DFT results

1. ZrNbSb [P4/nmm]: PBE formation enthalpy -0.5 eV/atom
2. Pb3InS3Br [P3m1]: r2SCAN+rVV10 cell volume per atom 28 Å^3/atom
3. Cs$_{2}$BeGeSe$_{4}$ [Fddd]: r2SCAN+rVV10 with independent particles and HSE06's gap, at 589 nm birefringence at 589 nm (if below the direct band gap) 0.169, refractive index n at 589 nm (below the direct band gap) 2.18
4. Li$_{3}$MgPb$_{4}$ [Im-3m]: r2SCAN with the coupling to phonons electronic specific heat coefficient γ calculated with r2SCAN 12.05 mJ/(mol K²)
5. Co$_{3}$MnO$_{4}$ [Cmmm]: a learned potential, quasi-harmonic to first order, on a structure that the potential relaxed and DFT didn't thermal expansion coefficient along the c axis at 300 K from a machine-learned potential 11.1 ×10⁻⁶ K⁻¹
6. B2 ZrPd, no spin: r2SCAN formation enthalpy -0.6 eV/atom; vs experimental value: ZrPd (Cm): formation enthalpy -122.6 kJ/mol (high-temperature mixing calorimetry at 1400 K)
7. Y$_{2}$H$_{2}$O [P-3m1]: r2SCAN total magnetic moment per atom 0.0 μB per atom
8. La2YNb3O12 [C2/c]: r2SCAN mass per unit volume 5.76 g cm⁻³, signed distance to the hull of all other phases (positive above) 10 meV per atom, atomisation energy per atom 7.06 eV/atom
9. TaO(PO$_{4}$) [C2/c]: PBEsol cell volume per atom 13 Å^3/atom; vs experimental value: TaO(PO4) (P21/c): volume 14.08 Å³/atom (diffraction)
10. LiAl$_{2}$ [I4/mmm]: PBE total magnetic moment per atom 0.0 μB per atom
11. NiSi$_{8}$ [R3m]: r2SCAN cell volume per atom 18 Å^3/atom
12. Na$_{2}$LiBi [Fm-3m], temperature: 300: PET-OMAD, anharmonic (SCPH) (on a structure that the potential relaxed and DFT didn't) minimum static SCPH frequency in the supercell at 300 K with a machine-learning interatomic potential -21 cm⁻¹, static-limit frequency of the lowest-lying mode that doubles the unit cell, from SCPH at 300 K with a machine-learned force field -21 cm⁻¹, static ω(Γ) of the lowest optical mode, if IR-active, at T = 300 K (SCPH, MLIP) 93 cm⁻¹, lattice anharmonicity σ from SCPH calculations at 300 K with a machine-learned force field 0.58, minimum T with no imaginary phonon modes (SCPH + MLIP) 830 K